Calculated properties

tetragonal Pu₂Rh₂In intermetallic (P4/mbm, no. 127) (uniaxial strain ε = +2.4% along [100]) was studied in PBEsol+SOC, where its net spin moment equals 1.74 μB/atom.
Within SCAN, trigonal RaMnTeO₆ (P312, no. 149) is found to have a net spin moment of 0.33 μB/atom.
orthorhombic barium strontium ruthenium oxide BaSrRu₂O₆ (Imm2, no. 44) was studied in DFT-r2SCAN, where its net spin moment equals 0.40 μB/atom.
Within HSE12s, VSn3S7Se (P3m1) is found to have a net spin moment of 0.08 μB/atom.
Within DFT-PBEsol, monoclinic Pd₆Mn₅Fe intermetallic (C2/m, no. 12) (remark: not the ground state; doubtful: the run may have ended in a false, metastable or unconverged electronic or spin state) is found to have a net spin moment of 2.01 μB/atom.
Within DFT-PBEsol, fct iron platinum (+4.5% shear, axes [110] and [001]) is found to have a net spin moment of 1.60 μB/atom. Experimentally, unstrained FePt (P4/mmm) has a net moment of 1.7 μB/atom.
Within DFT-HSE06, Rb3NiO2 (P42/mnm) is found to have a net spin moment of 0.17 μB/atom.
Within DFT-HSE06, tetragonal CoPd₄Ni₂Cu intermetallic (P4mm, no. 99) (-1% isotropic strain within the (001) plane) (remark: doubtful: it relaxed to a cell whose proportions differ from the given one's by over 8%) is found to have a net spin moment of 0.69 μB/atom.
tetragonal gadolinium cuprate (I4/mmm, no. 139) (external pressure of 8 GPa) was studied in r²SCAN-L, where its net spin moment equals 1.99 μB/atom.
Within OFR2, TaCo2 (Fd-3m) (spins ferromagnetic) is found to have a net spin moment of 0.21 μB/atom.
MnIr2Sn4 (R-3m) was studied in HSE12s (remark: not the ground state; doubtful: it relaxed to a cell whose proportions differ from the given one's by over 8%), where its net spin moment equals 0.59 μB/atom.
Within vdW-DF2, rhombohedral AuNi₂IO₆ (R3, no. 146) (remark: doubtful: the cells may be in different spin or electronic states, so their differences needn't come from the stated change) is found to have a net spin moment of 0.20 μB/atom.
Within DFT-r2SCAN, rhombohedral sodium gadolinium selenide NaGdSe₂ (R3̄m, no. 166) is found to have a net spin moment of 1.75 μB/atom.
Within WC, tetragonal ruthenium titanium tantalum oxide RuTiTaO₆ (P4₂nm, no. 102) is found to have a net spin moment of 0.11 μB/atom.
Within EV93, orthorhombic uranium iron selenide UFeSe₃ (Cmcm, no. 63) is found to have a net spin moment of 0.81 μB/atom.
ZrCrIr6 (P4/mmm) was studied in DFT-PBEsol, where its net spin moment equals 0.08 μB/atom.
Within r²SCAN+rVV10, tetragonal Hf₃Mn₃Ru₄Ir₂ intermetallic (P4/mmm, no. 123) is found to have a net spin moment of 0.98 μB/atom.
Within DFT-PBEsol, tetragonal vanadium palladium telluride VPd₅Te (P4/mmm, no. 123) (ε = +1.5% along [001], all other strain components zero) is found to have a net spin moment of 0.00 μB/atom.
Within PBEsol+SOC, PdCoSn (P4/nmm) is found to have a net spin moment of 0.29 μB/atom.
hexagonal manganese tungsten nitride MnWN₂ (P6₃/mmc, no. 194) was studied in DFT-HSE06, where its net spin moment equals 1.25 μB/atom.
Within DFT-PBEsol, Mn7Pd9 (I4/mmm) (at 12 GPa) (remark: not the ground state) is found to have a net spin moment of 1.89 μB/atom.
trigonal calcium manganese phosphide CaMn₂P₂ (P3̄m1, no. 164) was studied in DFT-PBEsol, where its net spin moment equals 0.68 μB/atom.
Within HISS, rhombohedral manganese copper selenide Mn₃Cu₃Se₈ (R3̄m, no. 166) (↑↑↓ spin order) is found to have a net spin moment of 0.10 μB/atom.
Within DFT (LDA), tetragonal lanthanum manganese platinum germanide LaMnPtGe₂ (I4̄m2, no. 119) (-3% isotropic strain within the (001) plane) is found to have a net spin moment of 0.00 μB/atom.
Within DFT-r2SCAN, tetragonal CrGeAl₂ (I4/mmm, no. 139) (external pressure of 10 GPa) is found to have a net spin moment of 0.00 μB/atom.
NpH2 (Fm-3m) (+2.4% biaxial strain in the (001) plane, other dimensions held) was studied in DFT-PBEsol (remark: not the ground state), where its net spin moment equals 1.31 μB/atom.
Within DFT-PBEsol, cubic vanadium gallium fluoride VGaF₃ (Pm3̄m, no. 221) (+1% isotropic strain within the (001) plane) is found to have a net spin moment of 0.00 μB/atom.
Within DFT-HSE06, tetragonal iron aluminum tin carbide Fe₆AlSnC₂ (P4/mmm, no. 123) (P4/mmm-type order, 67% pairs of dissimilar atoms) is found to have a net spin moment of 1.31 μB/atom.
Within TM, Heusler DyPd₂Pb is found to have a net spin moment of 1.20 μB/atom.
trigonal sodium cobalt rhodium fluoride NaCoRhF₆ (P312, no. 149) (cell parameters taken from AgCoRhF₆) was studied in DFT-HSE06, where its net spin moment equals 0.33 μB/atom.
Within HSE03, cubic cesium potassium uranium bromide CsKUBr₆ (F4̄3m, no. 216) (+1% isotropic strain within the (111) plane) is found to have a net spin moment of 0.22 μB/atom.
Within DFT (LDA), tetragonal CoPt₆Sn intermetallic (P4/mmm, no. 123) (+2% isotropic strain within the (001) plane) is found to have a net spin moment of 0.41 μB/atom.